[PBEsol] Ni3Pb2S2 [R-3m], -2% biaxial strain in the (0001) plane: computed band-gap energy = 0.0 eV
[r2SCAN] Mg3Bi2 [P-3m1, trigonal], on the lattice of Mg3Sb2 (remark: without LO-TO splitting): maximum zone-center phonon frequency (no LO-TO splitting) = 255 cm-1
[PBEsol] rock-salt TiN [Fm-3m]: density = 5.528 g/cm3, mean nearest-neighbour distance = 2.102 Å, unit cell dimension a = 4.205 Å, mean bond length between the N site and its 6 nearest neighbours = 2.102 Å [expt.: density = 5.43 g/cm³ (theoretical density), a = 4.24 Å (rock salt, 300 K)]
[PBE+D3(BJ)] W4S5Se3 [Cm, monoclinic], +1% uniaxial strain along [001], other dimensions held: hole effective mass mh* harmonically averaged over directions = 0.693 m_0, strain energy per atom = 1.220 meV/atom, tension-positive uniaxial stress = 2.252 GPa